[r²SCAN+rVV10] GeOsS (Pmn21): cell volume per atom = 16 Å^3/atom
[r2SCAN] VO2 (vanadium(IV) oxide) (I-4m2, tetragonal): cell volume per atom = 11 Å^3/atom; vs experiment: VO2 (P21/c): volume = 9.79 Å³/atom (diffraction)
[r2SCAN] Pt5Al2O4 (P-3m1): cell volume per atom = 12 Å^3/atom
[r2SCAN] CsBaHfNbO6 (F-43m, cubic): cell volume per atom = 14 Å^3/atom
[PBEsol] Zr4NbGe2Si (I4/mcm, tetragonal): cell volume per atom = 18 Å^3/atom
[r2SCAN] K2RuSnH6 (Fm-3m, cubic): cell volume per atom = 13 Å^3/atom
[r2SCAN] MgHf3N (Pm-3m, cubic): cell volume per atom = 18 Å^3/atom
[r2SCAN] Ta3WO (P4/mmm, tetragonal): cell volume per atom = 15 Å^3/atom
[r²SCAN+U] UV(BO3)2 (R-3, rhombohedral): cell volume per atom = 11 Å^3/atom
[r²SCANh] HfTiO4 (hafnium titanate) (P-1, triclinic): cell volume per atom = 11 Å^3/atom
[r2SCAN] rock-salt thorium monoantimonide: cell volume per atom = 32 Å^3/atom; vs experiment: volume = 31.52 Å³/atom (diffraction)
[r2SCAN] BaSrB4C4 (I422, tetragonal): cell volume per atom = 13 Å^3/atom